* 3C-SiC (F-43m): DFT (PBEsol) energy relative to the R3m structure 1.18 meV/atom
* Hf₅AlSiC₃ (R3m, rhombohedral), +1% biaxial strain in the (0001) plane: DFT (PBEsol) density of states within about 0.2 eV of the Fermi level 0.308 states/eV per atom, energy relative to the unstrained cell 3.005 meV/atom, mean in-plane stress, positive in tension 3.517 GPa
* MoRu₉ (P6̄m2, hexagonal): r2SCAN+SOC calculated band gap 0.00 eV
* Na₂CdSi (F4̄3m, cubic): PBE+SOC volume 21.1 Å³ per atom
* ZnHgSSe (R3m, rhombohedral), +1% biaxial strain in the (0001) plane: PET-OMAD-S+D3(BJ) (machine-learned potential) volume 23.3 Å³ per atom
* GaN, -1.5% biaxial strain in the (0001) plane: r2SCAN+D3(BJ)-ATM calculated smallest direct gap 2.453 eV; vs observed: unstrained GaN (2H, P63mc): band gap = 3.4 eV
* ZrSiO₄ (C2, monoclinic): DFT (PBE) electron effective mass 0.67 electron masses
* ordered Mo₀.₅W₀.₅Te₂, 2D sheet, -0.75% biaxial strain in its plane: DFT-LDA mean distance to the nearest neighbour 2.692 Å, height between the outermost atoms 3.628 Å, shortest distance from W to its first shell of neighbours 2.695 Å, longest distance from W to its first shell of neighbours 2.697 Å
* ordered Ge₀.₂₅Si₀.₇₅ (C2/m, monoclinic), at 4 GPa: Tersoff (force field) volume 19.8 Å³ per atom
* CoPdNi2Si8 (Cm), -1.6% biaxial strain in the (001) plane: MACE-MPA-0 (machine-learned potential) energy relative to the unstrained cell 3.725 meV/atom, mean in-plane stress, positive in tension -2.688 GPa
* NaBiTe₂ (I4₁/amd, tetragonal): DFT (PBEsol) calculated band gap 0.35 eV
* PtSeTe (P3m1, trigonal), P3m1 order with 75% unlike pairs: PET-OMAD-S (machine-learned potential) (remark: doubtful: it includes the strain energy of another functional's geometry) energy relative to the P-3m1 order with 50% unlike pairs -2.686 meV/atom
* In3GaPAs3 (R3m), -1.5% uniaxial strain along [11-20]: LAK calculated smallest direct gap 0.359 eV
* V₂SnSiH₂ (Pmm2, orthorhombic), on the lattice of V2SnGeH2: DFT (PBEsol) density of states within about 0.2 eV of the Fermi level 0.506 states/eV per atom
* Na₂H₃ (R3̄c, rhombohedral): r2SCAN meta-GGA density of states within about 0.2 eV of the Fermi level 0.437 states/eV per atom
* InGaNSb (R3m): DFT (PBE) volume 22.4 Å³ per atom
* Y₆GaAlC₂ (P4/mmm, tetragonal): DFT (PBEsol) (remark: doubtful) density of states within about 0.2 eV of the Fermi level 0.263 states/eV per atom
* Li₂NbBiO₆ (R3, rhombohedral): RPBE (remark: doubtful: it includes the strain energy of another functional's geometry) formation energy -1.69 eV per atom
* AgCuAu2Sn2 (Immm), +1.5% uniaxial strain along [001]: DFT (PBE) longest distance from Sn to its first shell of neighbours 3.136 Å
* RuN (P6̄2m, hexagonal): DFT (PBE) density of states within about 0.2 eV of the Fermi level 0.946 states/eV per atom
* L12 Pt3Ga (Pm-3m): PET-MAD-S 1.6 (machine-learned potential) shear modulus (Hill average) 67.96 GPa, Young's modulus (Hill average) 184.4 GPa, elastic constant C11 278.2 GPa, elastic constant C12 181.9 GPa, elastic constant C44 85.61 GPa, Poisson's ratio (Hill average) 0.356
* CuGaBr₄ (C2/m, monoclinic): PBE+D3(BJ) (remark: doubtful) hole mass (harmonic mean over directions) 1.519 m_e
* orthorhombic tridymite (SiO2) (C2221), -1.5% uniaxial strain along [010]: non-SCC DFTB (tight binding) volume 13.9 Å³ per atom; vs observed: unstrained SiO2 (C2221): volume = 15.08 Å³/atom (diffraction)
* ZrGeO₄ (Cmmm, orthorhombic): rSCAN electron effective mass 0.40 electron masses